Computed values

We ran BLYP on tetragonal Tl6SeI4 (space group P4/mnc) (remark: it relaxed far from the starting structure) and found that its unit-cell edge length a is 10.361 Å and its c-axis lattice parameter is 10.398 Å. When it is measured, a = 9.18, c = 9.68 Å.
When CaSnSiO5 (space group C2/c) is calculated with r2SCAN+rVV10, the atomization energy per atom is 5.91 eV per atom.
When olivine Tm2ZnS4 is calculated with revPBE, the heat of formation is -1.67 eV per atom.
When orthorhombic CsCdAuS2 (space group Cmme) is calculated with r2SCAN+D4, the calculated bandgap energy is 2.61 eV. When CsCdAuS2 (phase not stated) is measured, the band gap is 3.0 eV.
When alpha-SnO (space group P4/nmm) is calculated with rVV10, the V/N is 18.7 A^3/atom. As measured, it has a volume of 17.46 Å³/atom (diffraction).
We ran vdW-DF2 on La5Si3 (space group I4/mcm) and found that its heat of formation is -0.48 eV per atom.
We ran HSEsol on FeB-type MnB (space group Pnma) and found that its heat of formation is -0.20 eV per atom. In the lab, it shows a formation enthalpy of -75.3 kJ/mol, or -0.39 eV/atom (orthorhombic, 298.15 K).
When zircon-type ErVO4 is calculated with optB88-vdW, the unit-cell edge length a is 7.095 Å and the c-axis lattice parameter is 6.269 Å. Experimentally, it has a = 7.1, c = 6.279 Å (zircon).
We ran revPBE on hexagonal Ti3SiC2 (space group P6_3/mmc) and found that its polycrystalline shear modulus G is 135 GPa, its effective isotropic Young modulus Y is 324 GPa, its effective isotropic Poisson ratio is 0.196, its C11 is 352 GPa, its C12 is 86.0 GPa and its C13 is 95.6 GPa. When it is measured, the shear modulus is 133 GPa (approximate), the Young's modulus is 320 GPa (312 MAX phase, ceramic, approximate) and the Poisson's ratio is 0.192 (polycrystal, 298 K, resonant ultrasound spectroscopy).
When corundum-type V2O3 (space group R-3c) is calculated with revPBE, the local spin moment on V is 1.22 μB. Measurements on it find an ordered moment of 1.2 μB (for V).
When alpha-WC is calculated with r2SCANh, the Debye temperature is 671 K. Experimentally, it has a Debye temperature of 493 K (hexagonal, calorimetric, computed per mole of metal atoms, not per mole of all atoms, low-temperature specific heat).
When cubic TbN (space group Fm-3m) is calculated with revPBE, the heat of formation is -1.49 eV per atom. In the lab, it shows a formation enthalpy of -332 kJ/mol (rock salt).
When rock-salt AgBr (space group Fm-3m) is calculated with r2SCAN, the calculated bandgap energy is 1.28 eV. In the lab, it shows a band gap of 2.5 eV (powder, UV-vis diffuse reflectance).
When 1T-VCl2 is calculated with PBE+U, the unit-cell edge length a is 3.659 Å and the c-axis lattice parameter is 6.790 Å. Measurements on VCl2 (P-3m1) find a = 3.6, c = 5.84 Å (CdI2 type, 298 K).
We ran r2SCAN0 on monoclinic Ga2O3 (using the r²SCAN-relaxed structure) and found that its calculated bandgap energy is 5.36 eV. In the lab, Ga2O3 (C2/m) shows a band gap of 4.9 eV (monoclinic).
When L21 Co2FeGe is calculated with r2SCAN0, the V/N is 11.6 A^3/atom.
We ran B3LYP on CdCl2-type NiI2 (space group R-3m) (remark: it relaxed far from the starting structure) and found that its calculated bandgap energy is 2.59 eV. In experiments on NiI2 (R-3m), the band gap is 1.7 eV (charge-transfer gap).
We ran LAK on GdRh2 (space group Fd-3m) and found that its heat of formation is -0.68 eV per atom. In experiments on GdRh2 (Fd-3m), the formation enthalpy is -196.2 kJ/mol (powder, direct synthesis calorimetry).
When η-TiNi3 is calculated with r2SCANh, the V/N is 11.3 A^3/atom. Measurements on it find a volume of 11.67 Å³/atom (diffraction).
We ran SCAN on triclinic RuP4 and found that its heat of formation is -0.53 eV per atom.
We ran evGW0 on Li2WO3(TeO3) (space group P21/c) (on the r2SCAN structure) and found that its calculated bandgap energy is 6.08 eV.
We ran PBE0 on FeV2O4 (space group Fd-3m) and found that its calculated bandgap energy is 2.95 eV.
When cubic CaZrO3 is calculated with optB86b-vdW, the unit-cell edge length a is 4.114 Å. As measured, it has a = 4.02 Å (diffraction).
We ran B3LYP on tetragonal BaCuSeF (space group P4/nmm) (using the r²SCAN-relaxed structure) and found that its calculated minimum direct band gap is 2.96 eV. Experimentally, BaCuSeF (P4/nmm) has a band gap of 3.0 eV (optical measurement).